r²SCAN gives AlBe₁₅Si₁₆As₃₂ (I4̄) a mean atomic volume of 19.1 Å³/atom. optB86b-vdW gives BiInSe3 (R-3m) a mean atomic volume of 27.3 Å³/atom. HSE predicts that SnBaS₃ (Pnma) has a calculated minimum direct band gap of 1.93 eV and a calculated band gap in the presence of spin-orbit coupling of 1.68 eV. r²SCAN gives Pd₅B₂ (C2/c) a crystal density of 10.57 g/cm³, a crystal binding energy relative to isolated atoms of 4.96 eV per atom and a DOS(E_F) of 0.313 per eV per atom. Experimentally, it has a density of 10.684 g/cm³ (X-ray). r²SCAN gives Ti5In2 (C2/m) a bulk elastic modulus of 102 GPa. r²SCAN gives Y3GaTe2 (Immm) a G of 35 GPa and an E-modulus of 89 GPa. r²SCAN predicts that cubic antiperovskite Ca₃SbN has a mean atomic volume of 22.8 Å³/atom. In the lab, Ca3SbN (Pm-3m) shows a volume of 22.87 Å³/atom (diffraction). r²SCAN predicts that interstitial H in CaAuAs (P63/mmc) has a H–host binding energy for a single guest atom of -0.78 eV, a relaxation volume of one H interstitial of 5.4 Å^3 and a Δμ_tot of the cell upon incorporation of a single H atom of 0.00 μ_B.